First-principles data

PBE predicts that RbCuMnS2 (I-4m2) (-1.5% biaxial strain in the (001) plane) has a largest spin moment on one atom of 4.102 μB, an energy relative to the unstrained cell of 2.855 meV/atom and a mean in-plane stress, positive in tension of -1.317 GPa.
PBEsol gives InSbNAs (P3m1) (on the lattice of InGaNAs) (remark: without LO-TO splitting) a highest zone-center phonon frequency of 443 cm⁻¹.
PBE predicts that Al3V3P8 (R3) (remark: doubtful: it includes the strain energy of another functional's geometry) has a formation energy of -0.14 eV per atom.
PBE gives SbMnO3 (I4mm) (remark: doubtful: it includes the strain energy of another functional's geometry) a formation energy of -1.25 eV per atom.
PBE+U gives 2H-CuGaO2 (P6_3/mmc) a computed band gap of 1.15 eV. In the lab, CuGaO2 (phase not stated) shows an optical gap of 3.6 eV (direct absorption edge, at F and L points).
PET-MAD-S 1.6 (machine-learned potential) predicts that GeSi9C4 (Cm) has a shear modulus (Hill average) of 90.92 GPa, a Young's modulus (Hill average) of 222.1 GPa, a Poisson's ratio (Hill average) of 0.222, a Vickers hardness (empirical estimate) of 13.73 GPa, a longitudinal speed of sound in a polycrystal of 8.957 km/s and a transverse speed of sound in a polycrystal of 5.357 km/s.
rev-vdW-DF2 gives Sn2Cd2SeTe3 (Pmm2) a volume of 28.9 Å³ per atom.
r2SCAN predicts that Ga4Al2P5As (Cm) (+2% biaxial strain in the (001) plane) has a hole mass (harmonic mean over directions) of 0.314 m_e.
PBE predicts that geikielite (MgTiO3) (-1% biaxial strain in the (0001) plane) has an energy relative to the unstrained cell of 2.810 meV/atom and a mean in-plane stress, positive in tension of -4.028 GPa.
PBEsol predicts that GeSi3O8 (Cmmm) (+0.8% biaxial strain in the (001) plane) has a hole mass (harmonic mean over directions) of 1.269 m_e, an energy relative to the unstrained cell of 1.313 meV/atom and a mean in-plane stress, positive in tension of 3.651 GPa.
PBEsol gives rock-salt RbCl (Fm-3m) (+3% biaxial strain in the (001) plane, other dimensions held) a lowest optical phonon at the zone centre (negative if imaginary) of 87.09 cm⁻¹ and a mean electronic relative permittivity of 2.326. Experiment gives unstrained RbCl (rock-salt, Fm-3m) an electronic permittivity of 2.19 (square of optical refractive index).
PET-OMat-S (machine-learned potential) gives CoNiTe2 (R-3m) a shear modulus (Hill average) of 18.67 GPa, a Young's modulus (Hill average) of 52.22 GPa, an elastic constant C11 of 112.7 GPa, an elastic constant C12 of 60.48 GPa, an elastic constant C13 of 83.87 GPa and an elastic constant C33 of 92.83 GPa.
PBE predicts that ReMoO5 (Cc) (+2% biaxial strain in the (100) plane) has a longest distance from Re to its first shell of neighbours of 2.089 Å and a strain normal to the (100) plane of -1.290 %.
r2SCAN predicts that BaBrI (F-43m) (at 4 GPa) has a lowest optical phonon at the zone centre (negative if imaginary) of 105.5 cm⁻¹.
LDA gives wurtzite SiGe (remark: without LO-TO splitting) a highest zone-center phonon frequency of 413 cm⁻¹. In experiments on Si0.5Ge0.5 (diamond-type random alloy, Fd-3m), the highest zone-centre phonon is 490 cm⁻¹ (film, 300 K, Raman scattering).
PBE gives Ti5CN4 (Immm) (-1.6% uniaxial strain along [001]) a longest distance from N to its first shell of neighbours of 2.142 Å and a mean transverse strain of 0.361 %.
PBEsol gives LuVIn (Fmm2) a volume of 20.6 Å³ per atom.
LAK predicts that GaInPSb (R3m) (+1.6% uniaxial strain along [0001], other dimensions held) has an energy relative to the unstrained cell of 2.519 meV/atom and a uniaxial stress, positive in tension of 1.763 GPa.
PBE+D3(BJ) predicts that Sn3S5Se (P3m1) has a computed smallest direct gap of 1.212 eV.
LDA predicts that NaHgSb (P6_3/mmc) has a formation energy of -0.25 eV per atom.
PBE gives Zr2HF (P-4m2) a density of 5.748 g/cm³, a mean distance to the nearest neighbour of 2.073 Å, a lattice constant a of 3.275 Å, a lattice constant c of 5.453 Å and a mean distance from the Zr site to its 2 nearest neighbours of 2.011 Å.
LDA+U gives TiVO4 (Pc) (+1.5% uniaxial strain along [001]) a largest spin moment on one atom of 1.011 μB.
rSCAN gives Bi2WO6 (Cmce) (remark: doubtful: it includes the strain energy of another functional's geometry) a formation energy of -1.83 eV per atom. In the lab, Bi2WO6 (Pca21) shows a formation enthalpy of -1441 kJ/mol (oxide-melt solution calorimetry).
PBE predicts that CuCrS2 (P-3m1) has a formation energy of -0.45 eV per atom.
LDA predicts that Co2NiSn2S2 (C2/m) has a net magnetic moment of 0.00 μB per atom.
vdW-DF-cx predicts that TiCoAgAl (P4mm) has a net magnetic moment of 0.00 μB per atom.
LDA predicts that RbW2O6 (Fd-3m) (+1.6% biaxial strain in the (001) plane) (remark: doubtful) has an energy relative to the unstrained cell of 4.927 meV/atom.
PBE predicts that BaSrHfSnO6 (P4_2/mmc) has a mean electron effective mass of 0.36 electron masses.
optB88-vdW gives cubic CsCdCl3 a volume of 29.7 Å³ per atom. Experiment gives it a volume of 28.12 Å³/atom (diffraction).
PBEsol gives Y2InGaO6 (P-6m2) (+1% uniaxial strain along [11-20]) a volume of 13.2 Å³ per atom.
r2SCAN gives SnSiGe2 (P-4m2) (+1.5% biaxial strain in the (100) plane) a computed band gap of 0.00 eV.
PET-MAD-S 1.6 (machine-learned potential) predicts that GaAlN2 (R3m) (+3% biaxial strain in the (11-20) plane) has a volume of 11.4 Å³ per atom.